Computed values

Q: What does PBE+D3 give for Li2CuTeS3I (Cm) (-1% biaxial strain in the (010) plane)?
A: The calculated electronic band gap is 1.11 eV.

Task: estimate the DFT-LDA result for Cd2SSe (P4/mmm).
Answer: heat of formation -0.51 eV/atom

Q: What does EAM (force field) give for CoAg (P-6m2) (-1% biaxial strain parallel to (11-20))?
A: The strain energy E_s is 1.715 meV/atom and the mean in-plane normal stress in the tension-positive convention is -1.897 GPa.

Q: What does DFT (PBE) give for hafnon (HfSiO4) (+3.6% uniaxial deformation along [100]) (remark: without LO-TO splitting)?
A: The highest-frequency Γ mode without LO–TO splitting is 966 cm-1.
Experiment gives unstrained HfSiO4 (I41/amd) a highest zone-centre phonon of 1022 cm⁻¹ (powder, Raman spectroscopy).